DFT results

Task: estimate the mBEEF result for intermetallic Mo3Cu (space group Cmmm, No. 65).
Answer: mean density of states in a window of roughly ±0.2 eV centred on E_F 0.575 states/eV per atom and mean magnitude of the group velocity on the Fermi surface 6.248 10⁵ m/s

When unstrained Au (Fm-3m) is measured, the volume is 16.88 Å³/atom (293 K, diffraction).
Q: What does EAM (force field) give for Au (space group Fm-3m) (+1.5% biaxial strain in the (111) plane)?
A: The mean atomic volume is 17.2 A^3/atom.

Q: What does DFT-r2SCAN give for strontium platinum hydride (Sr2PtH4) (space group I4/mmm, No. 139) ((001)-plane biaxial strain: +1%)?
A: The mean atomic volume is 14.9 A^3/atom.

Q: What does DFT-PBEsol give for cadmium platinum silicide (CdPt2Si2) (space group C2/m, No. 12)?
A: The B_0 is 151 GPa.

Q: What does optB86b-vdW give for hafnium vanadium boride (HfV2B6) (space group P6/mmm, No. 191)?
A: The mean density of states in a window of roughly ±0.2 eV centred on E_F is 0.397 states/eV per atom.

Task: estimate the DFT-r2SCAN result for Ag1 Cs3 Mo1 O8 W1 (space group P3m1, No. 156).
Answer: mean atomic volume 20.5 A^3/atom

Q: What does DFT-r2SCAN give for La1 P1 Se1 Sr1 (space group R3m, No. 160) ((0001)-plane biaxial strain: +1.6%)?
A: The ε(0) is 18.7.

Q: What does DFT-HSE06 give for cesium sodium potassium iodide (CsNaK2I4) (space group P2/m, No. 10)?
A: The mean atomic volume is 46.6 A^3/atom.

Q: What does DFT (LDA) give for mercury cadmium oxide (HgCd3O4) (space group Pmmm, No. 47) (+3% uniaxial strain parallel to [010])?
A: The wavenumber of the lowest-lying optical phonon at the Brillouin zone centre (negative if imaginary) is 76.50 cm-1.

Q: What does DFT (LDA) give for intermetallic WNi3 (space group R-3m, No. 166)?
A: The mean density of states in a window of roughly ±0.4 eV centred on E_F is 1.705 states/eV per atom and the maximum local spin moment is 0.001 Bohr magnetons.

Q: What does DFT-r2SCAN give for C1 Ge1 Si1 (space group Imm2, No. 44) (-1.5% uniaxial strain parallel to [100])?
A: The lattice parameter a is 3.341 Å, the lattice parameter b is 3.428 Å, the lattice constant c is 14.77 Å, the crystal density is 4.426 g/cm3, the mean nearest-neighbor separation is 2.037 Å and the shortest C nearest-neighbour distance is 1.960 Å.

Task: estimate the DFT-r2SCAN result for molybdenum tin germanide (Mo2Sn3Ge) (space group Fmm2, No. 42) (keeping the Mo2Sn3Pb lattice).
Answer: mean density of states in a window of roughly ±0.2 eV centred on E_F 0.408 states/eV per atom

Task: estimate the PET-OMAD-S (machine-learned potential) result for intermetallic NbMo (space group Cmmm, No. 65) (remark: without LO-TO splitting).
Answer: highest phonon wavenumber at q = 0 (without LO–TO splitting) 236 cm-1

Q: What does M05-2X give for Cd2 O6 P1 Y1 (space group R-3, No. 148)?
A: The computed energy band gap is 7.15 eV.

Q: What does DFT (LDA) give for tin magnesium selenide (SnMgSe2) (space group P63mc, No. 186)?
A: The mean atomic volume is 26.8 A^3/atom.

Q: What does HSE06+D3(BJ) give for ZrPtS2Se2 (space group P-3m1)?
A: The computed energy band gap is 0.33 eV.